compound  space group  system  theory  mean atomic volume [A^3/atom]  experiment
V4MoC4  I4/m  -  SCAN+rVV10  9.9  -
VZn3Ga3  R-3m  -  r²SCAN+SOC  15.5  -
CdLi₂SeSiTe₃  Cm  -  r²SCAN+rVV10+SOC  28.2  -
In₂NZr₂  R3̄m  -  HSE06  19.1  -
zincblende MgSe  -  ε_biax = -2.4% in the (111) plane  PBEsol  25.4  -
AlN  P4₂/mnm  -3% strain applied along the [110] axis  PBEsol+D3(BJ)  10.6  unstrained AlN (P63mc): volume 10.43 Å³/atom (diffraction)
Mo₂PtTi  F4̄3m  -  MS1  15.4  -
AgCdGaHgTe₄  I4̄  -  HSE06  33.1  -